Simulation summary

| Compound | Symmetry | Case | experiment | Functional | Remark | Result |
|---|---|---|---|---|---|---|
| tetragonal PbFBr | No. 129 | - | - | DFT (PBEsol) | - | static dielectric constant 40.4 |
| tetragonal ordered In₀.₅Ga₀.₅Te | No. 123 | - | - | RPBE | without LO-TO splitting | highest zone-center phonon 121 cm⁻¹ |
| trigonal Ta₆CN₂ | No. 149 | -1.2% [0001] uniaxial strain | - | DFT-LDA | - | density of states within about 0.2 eV of the Fermi level 0.290 states/eV per atom; energy relative to the unstrained cell 2.495 meV/atom; uniaxial stress, positive in tension -5.111 GPa |
| orthorhombic In₂AlAs₂Sb | No. 44 | - | - | PET-OMAD-S (machine-learned potential) | - | volume 28.4 Å³ per atom |
| monoclinic Lu₄PO₄Cl | No. 12 | - | - | SevenNet-0 (machine-learned potential) | - | formation energy -3.03 eV per atom |
| Co2ZrSi2 | I4/mmm | +1.5% uniaxial strain along [001] | - | PET-OMAD-S (machine-learned potential) | - | energy relative to the unstrained cell 2.204 meV/atom; uniaxial stress, positive in tension 3.621 GPa |
| In4AsP3 | Cm | Cm order with 46% unlike pairs | - | DFT (PBEsol) | doubtful: it includes the strain energy of another functional's geometry | formation energy -0.20 eV per atom |
| WSTe | - | sheet, -1% biaxial strain in its plane | - | DFT (PBE) | - | mean distance to the nearest neighbour 2.531 Å; height between the outermost atoms 3.420 Å; shortest distance from W to its first shell of neighbours 2.436 Å; longest distance from W to its first shell of neighbours 2.723 Å |
| PtSe2 | - | sheet | - | DFT (PBE) | - | ionization energy 5.64 eV |
| trigonal ordered Mo₀.₅W₀.₅Sb | No. 164 | - | - | PET-OMat-S (machine-learned potential) | - | formation energy 0.53 eV per atom |
| cubic V₂Ni | No. 225 | under 3 GPa pressure | - | DFT (PBE) | - | lattice constant a 5.552 Å; density 6.232 g/cm³; mean distance to the nearest neighbour 2.404 Å; shortest distance from V to its first shell of neighbours 2.404 Å; longest distance from V to its first shell of neighbours 2.404 Å; change in volume -1.823 % |
| ZrNCl | - | 2D sheet, uniaxial strain of +1.5% in the sheet plane, transverse to the shortest primitive vector | - | SevenNet-0 (machine-learned potential) | - | energy relative to the unstrained cell 1.213 meV/atom; uniaxial stress, positive in tension 1.337 N/m |
| tetragonal Al₄As₃PO₁₆ | No. 82 | -3% [001] uniaxial strain | - | DFT (PBE) | - | volume 16.6 Å³ per atom |
| Ta5MoN6 | P-6m2 | -1.2% biaxial strain in the (0001) plane | - | DFT (PBEsol) | - | volume 10.3 Å³ per atom |
| orthorhombic Mn₂Fe₂PdNi₁₁ | No. 38 | - | - | DFT (PBEsol) | - | volume 11.0 Å³ per atom |
| orthorhombic Hf₂Ni₃Si₄ | No. 64 | ε_biax = +2% in the (001) plane | - | r2SCAN meta-GGA | - | lattice constant a 5.250 Å; lattice constant b 13.84 Å; lattice constant c 6.732 Å; density 8.764 g/cm³; mean distance to the nearest neighbour 2.415 Å; shortest distance from Ni to its first shell of neighbours 2.302 Å |
| H-LaBO₃ | - | - | volume 12.86 Å³/atom (diffraction) | MACE-MPA-0 (machine-learned potential) | - | volume 13.3 Å³ per atom |
| trigonal Ga₆PAs₅ | No. 156 | - | - | SevenNet-l3i5 (machine-learned potential) | - | elastic constant C44 27.48 GPa; Poisson's ratio (Hill average) 0.286; Vickers hardness (empirical estimate) 4.677 GPa; longitudinal speed of sound in a polycrystal 4.591 km/s; transverse speed of sound in a polycrystal 2.512 km/s; elastic Debye temperature 292.3 K |
| cubic TaMo | No. 221 | +5.4% shear deformation between [001] and [110] | - | EAM (force field) | without LO-TO splitting | highest zone-center phonon 198 cm⁻¹ |
| Ba3Fe2TiO8 | Ama2 | - | - | PBE+U | - | lattice constant a 14.26 Å; lattice constant b 9.989 Å; lattice constant c 5.790 Å |
| monoclinic Mg₃Cd₄SeTe₆ | No. 8 | - | - | PET-MAD-S 1.6 (machine-learned potential) | - | volume 33.5 Å³ per atom |
| TiHf3C3N | R3m | - | - | SevenNet-0 (machine-learned potential) | without LO-TO splitting | highest zone-center phonon 672 cm⁻¹ |
| hexagonal Mn₂CuCoGe₂ | No. 187 | - | - | PW91 | - | magnetic moment 0.99 μB per atom |
| trigonal NbSiC₂ | No. 164 | - | - | rev-vdW-DF2 | - | formation energy 0.13 eV per atom |